Simulation summary

Cl₃PY₂ (P4/mmm) by PET-MAD-S 1.6 (machine-learned potential) → volume 27.2 Å³ per atom
BiF₁₂K₂Sb (Cmmm), under uniaxial strain of +3% in the [100] direction by PBE+D3(BJ) → volume 18.2 Å³ per atom
Cr₃NPd (Pm3̄m) by PET-OMat-S (machine-learned potential) → volume 11.6 Å³ per atom
CuPt-type As₂GaIn, (0001) biaxial strain, ε = +2.4% by LAK → volume 28.0 Å³ per atom
hexagonal BaSe₃Zr by r²SCAN → volume 29.0 Å³ per atom
Hg₄S₂SeTe (P3m1), P3m1 ordering, 20% unlike pairs by MACE-MPA-0 (machine-learned potential) → volume 30.5 Å³ per atom
antiperovskite Ca3SnO (Pm-3m) by PBEsol → volume 21.8 Å³ per atom [measured: volume = 22.59 Å³/atom (diffraction)]
CuNaO (I4/mmm), (001) biaxial strain, ε = -2.4% by PBE → volume 15.1 Å³ per atom [measured: unstrained CuNaO (I4/mmm): volume = 15.27 Å³/atom (diffraction)]
SnCd3Se2Te2 (C2/m), +2% biaxial strain in the (001) plane by PBEsol → volume 26.2 Å³ per atom
Cr2Bi (I4/mmm) by r²SCAN (remark: doubtful) → volume 17.0 Å³ per atom
AgCuNiSn (F4̄3m) by LDA → volume 14.4 Å³ per atom
Hg₃Mg₂SeTe₄ (R3m) by PET-OMAD-S+D3(BJ) (machine-learned potential) → volume 31.6 Å³ per atom
cubic O₂Zr (Fm3̄m) by PBEsol → volume 10.8 Å³ per atom [measured: volume = 10.99 Å³/atom (diffraction)]
Bi₂MnSe₄ (R3̄m) by optB88-vdW → volume 27.3 Å³ per atom
Al₃As₄Ga₅Sb₄ (Cm), under uniaxial strain of +1% in the [100] direction by LDA → volume 25.2 Å³ per atom
Cd₃HgSe₂Te₂ (Pmm2) by PBE → volume 33.2 Å³ per atom
beta-N₂SZr₂, under uniaxial strain of -1.5% in the [11̄00] direction by PET-MAD-S 1.6 (machine-learned potential) → volume 14.5 Å³ per atom [measured: unstrained N2SZr2 (P63/mmc): volume = 14.47 Å³/atom (diffraction)]
MoS₂Se₂W (P3m1) by CHGNet 0.3.0+D3(BJ) (machine-learned potential) → volume 18.6 Å³ per atom
Ge4SSe3 (Pm), -1% biaxial strain in the (001) plane by LDA → volume 20.8 Å³ per atom
CaGeSb₂Zn (P6̄m2) by r²SCAN → volume 29.0 Å³ per atom
B₃O₆Y (Ibam), (100) biaxial strain, ε = +1.2% by PBEsol → volume 9.9 Å³ per atom
Au₃CuSn₄ (Pmma) by MACE-MPA-0 (machine-learned potential) → volume 22.9 Å³ per atom
Cr₂O₁₄Sr₅V₃ (P1) by PBE+U → volume 13.9 Å³ per atom
AlGaN₂ (Pm) by PBE → volume 11.2 Å³ per atom
O₈Si₂SnTi (P3) by SevenNet-0 (machine-learned potential) → volume 19.5 Å³ per atom
Cr₂K₃NaO₈ (P3̄m1), (101̄0) biaxial strain, ε = -1% by PBEsol → volume 15.5 Å³ per atom [measured: unstrained Cr2K3NaO8 (P-3m1): volume = 15.97 Å³/atom (diffraction)]
Fe4O3S3 (R32), at 5 GPa by PBE (remark: not the ground state) → volume 11.1 Å³ per atom
NbW (Cmmm) by LDA → volume 16.2 Å³ per atom
Al₃GaO₈Zn₂ (R3̄m) by MACE-MPA-0 (machine-learned potential) → volume 10.0 Å³ per atom
CoLa₂MnPb₂ (P4̄m2) by PBEsol → volume 24.9 Å³ per atom
Ga2AlAs3 (I-4m2) by PBE → volume 23.7 Å³ per atom
HfO₄Zr (R3̄m) by LAK → volume 11.1 Å³ per atom